Calculated properties

Crystal  Space group  Case  Functional  Remark  Calculated smallest direct gap [eV]  measured
vacancy-ordered double perovskite Rb2SnBr6  Fm-3m  (111) surface, 6.1 Å film  rSCAN  -  2.125  -
Sr-122  I4/mmm, no. 139  (100) surface, 4.0 Å thick film  DFT-PBE  doubtful  0.294  -
rock salt magnesia  -  (110) surface, 19.3 Å thick film  DFT-PBE  -  2.143  bulk MgO (Fm-3m): band gap 7.8 eV
ZrPtGe  F4̄3m, no. 216  -  DFT-PBEsol  -  1.872  -
Ba₂OS  P3m1, no. 156  -  HSE06@PBE  -  3.753  -
2H-zinc sulphide  -  (101̄0) surface, 13.3 Å thick film  DFT-PBEsol  -  2.082  bulk ZnS (2H, P63mc): band gap 3.91 eV (2 K, gap at Gamma)
SnGeO₄  I4₁md, no. 109  -  DFT-PBEsol  -  1.043  -
Cd2SeTe  P3m1  -  HSE06@PBE  -  0.939  -
Sb4S3Te3  Cm  sheet, 1 layer  r2SCAN+D4  -  1.123  -
ZrSiC₂  R3m, no. 160  (112̄0) surface, 9.9 Å thick film  HSE06@PBE  -  1.632  -
Cu₂AsBr  P3m1, no. 156  (112̄0) surface, 5.3 Å thick film  DFT-PBEsol  -  0.524  -
gamma-In2S3  P-3m1  sheet, 1 layer  PBE+D3(BJ)  -  1.264  bulk In2S3 (β, I41/amd): smallest direct gap 2.03 eV (300 K, optical)
barium carbonate  Pnma, no. 62  -  GLLB-SC  -  8.039  -
Pb₆S₃SeTe₂  P2/m, no. 10  (110) surface, 11.5 Å thick film  PBE0@PBE  -  1.686  -
ScSb₃Se₂Te₄  Pm, no. 6  -  r2SCAN+rVV10  -  0.768  -
1T-tin(IV) selenide  -  two-dimensional (2D) nanosheet, 3-layer stack  PBEsol+D3  -  0.925  bulk SnSe2 (P-3m1): smallest direct gap 1.62 eV (optical measurement)